Calculated properties

the Ca-Mg-Bi compound CaMg2Bi2 in #164 (temperature: 300, grain: 50) was studied in Boltzmann equation in r2SCAN, where its mean lattice thermal conductivity at 300 K by the Boltzmann equation in r2SCAN equals 4.73 W/(m K), its lattice thermal conductivity in its worst direction at 300 K by the Boltzmann equation in r2SCAN equals 4.67 W/(m K), its ratio of the best direction's lattice thermal conductivity to the worst's at 300 K by the Boltzmann equation in r2SCAN equals 1.04, its mean width of the phonons, as a share of their frequency, at 300 K by the Boltzmann equation in r2SCAN equals 1.44 %, its share of the lattice thermal conductivity that is tunnelling between modes at 300 K by the Boltzmann equation in r2SCAN equals 1.07 % and its mean lattice thermal conductivity in r2SCAN at 300 K in grains of 50 nm equals 2.2 W/(m K). Experiment gives it a thermal conductivity of 2.9 W/(m K) (polycrystal, 302 K, less the electrons' part).

Within r²SCAN, the Co-Cu compound CoCu3 in #187 is found to have a volume of 11.3 Å³ per atom.

Cs3Hf3Ge3TaO16 in R3m was studied in r2SCANh, where its formation energy equals -2.78 eV per atom.

CuHg2InS4 in I-42m (temperature: 300, mass of: S, mass: 79.0) was studied in Boltzmann equation in r2SCAN, with S's mass set to 79 (remark: without scattering by electrons), where its mean lattice thermal conductivity at 300 K by the Boltzmann equation in r2SCAN, with one element's mass changed equals 1.36 W/(m K), its lattice thermal conductivity in its best direction at 300 K by the Boltzmann equation in r2SCAN, with one element's mass changed equals 1.57 W/(m K), its lattice thermal conductivity in its worst direction at 300 K by the Boltzmann equation in r2SCAN, with one element's mass changed equals 0.94 W/(m K), its ratio of the best direction's lattice thermal conductivity to the worst's at 300 K by the Boltzmann equation in r2SCAN, with one element's mass changed equals 1.67, its mean lattice thermal conductivity with one isotope of each element at 300 K by the Boltzmann equation in r2SCAN, with one element's mass changed equals 1.36 W/(m K) and its lattice thermal conductivity along a at 300 K by the Boltzmann equation in r2SCAN, with one element's mass changed equals 1.57 W/(m K).

Sn5SiO3 in P21 was studied in r2SCAN, with independent particles, where its film's extinction coefficient k at 365 nm equals 2.44 and its film's refractive index n at 365 nm equals 2.86.

1T-niobium(IV) telluride in #164 was studied in PBEsol, harmonic, where its lowest optical phonon at Γ (negative if imaginary) by PBEsol equals 111 cm⁻¹, its highest phonon at Γ without the LO shift by PBEsol equals 260 cm⁻¹, its lowest phonon among the waves that double the cell (negative if imaginary) by PBEsol equals 29 cm⁻¹, its most imaginary phonon (negative, or 0 if there is none) by PBEsol equals -56 cm⁻¹ and its top of the phonon spectrum by PBEsol equals 260 cm⁻¹. Measurements on NbTe2 (monoclinic distorted 1T, C2/m) find a highest zone-centre phonon of 254.1 cm⁻¹ (Raman spectroscopy).

The (211) face of cesium mercury bromide CsHgBr3 in #221 was studied in r2SCAN+rVV10, where its ionization energy equals 6.17 eV.

Within r²SCAN, Mg4HgCd3Zn4As8 in I41 is found to have a magnetic moment of 0.00 μB per atom.

the barium scandium oxide Ba3Sc4O9 in #148 was studied in DD-RSH-CAM with spin-orbit coupling, where its calculated band gap equals 6.25 eV.

the palladium platinum selenide Pd3Pt5Se8 in #81 (temperature: 300, grain: 50, mass of: Pt, mass: 106.4) was studied in Boltzmann equation in r2SCAN, with Pt's mass set to 106.4, where its mean lattice thermal conductivity at 300 K by the Boltzmann equation in r2SCAN, with one element's mass changed equals 12.82 W/(m K), its lattice thermal conductivity in its best direction at 300 K by the Boltzmann equation in r2SCAN, with one element's mass changed equals 13.67 W/(m K), its lattice thermal conductivity in its worst direction at 300 K by the Boltzmann equation in r2SCAN, with one element's mass changed equals 11.13 W/(m K), its ratio of the best direction's lattice thermal conductivity to the worst's at 300 K by the Boltzmann equation in r2SCAN, with one element's mass changed equals 1.23, its mean lattice thermal conductivity with one isotope of each element at 300 K by the Boltzmann equation in r2SCAN, with one element's mass changed equals 13.07 W/(m K) and its mean width of the phonons, as a share of their frequency, at 300 K by the Boltzmann equation in r2SCAN, with one element's mass changed equals 0.47 %.

Sb4B2O9 in #18 was studied in HSE06, where its calculated band gap equals 4.26 eV.

The (001) surface of Ga3OBr5 in P-1 was studied in r2SCAN+rVV10, where its ionization energy equals 6.67 eV.

V4MnZnK4O14 in #81 was studied in r2SCAN+U, where its bulk modulus equals 41 GPa.

Within r²SCAN, the Fe-Rh-Al compound Fe2Rh3Al in #164 is found to have a formation energy of -0.55 eV per atom.

Within HSE06, the magnesium palladium oxide MgPdO3 in #148 is found to have a calculated band gap of 3.35 eV.

ZrB12 (zirconium dodecaboride) in #225 was studied in anisotropic Eliashberg theory in PBEsol, where its superconducting temperature by anisotropic Eliashberg theory equals 2.6 K. Measurements on ZrB12 (Fm-3m) find a superconducting temperature of 5.82 K.

Within LDA, La2PbN in P4/nmm is found to have a formation energy of -1.07 eV per atom.

α-mercury(I) molybdate in #15 was studied in r²SCAN, where its calculated Kane energy of the transition across the least direct gap equals 1.76 eV.

2H-carborundum was studied in TASK, where its calculated excess of the least direct gap over the band gap in TASK equals 2.03 eV.

Within r²SCAN, the La-Zn compound LaZn13 in #226 (spin-orbit: if heavy) is found to have a phonon-limited resistivity at 300 K along the best direction in r2SCAN, with any correction for spin-orbit coupling of 18.93 μΩ cm, a ratio of the highest to the lowest resistivity by direction in r2SCAN, with any correction for spin-orbit coupling of 1.00, a phonon-limited resistivity at 77 K by Ziman's formula of 3.35 μΩ cm, a rise of the phonon-limited resistivity with temperature at 300 K in r2SCAN, with any correction for spin-orbit coupling of 0.354 % per K, a Drude lifetime of the electrons at 300 K in r2SCAN, with any correction for spin-orbit coupling of 13.6 fs and a plasma energy in r2SCAN, with any correction for spin-orbit coupling of 4.35 eV.

AlSi2As in R3m was studied in r²SCAN, where its bulk modulus equals 83 GPa.

Within r²SCAN, TaZr3O3NS4 in #4 is found to have a bulk modulus of 151 GPa.

the scandium selenide Sc3Se4 in #166 (spin-orbit: if heavy) was studied in phonons alone in r2SCAN, at 300 K, where its phonon-limited resistivity at 300 K in r2SCAN, with any correction for spin-orbit coupling equals 120.71 μΩ cm and its mean free path of electrons at 300 K in r2SCAN, with any correction for spin-orbit coupling equals 3.1 nm.

Within Boltzmann equation in r2SCAN, with Zn's mass set to 28.1, orthorhombic zinc silicon nitride (temperature: 300, grain: 20, mass of: Zn, mass: 28.1) is found to have a mean lattice thermal conductivity in grains of 20 nm at 300 K by the Boltzmann equation in r2SCAN, with one element's mass changed of 8.73 W/(m K).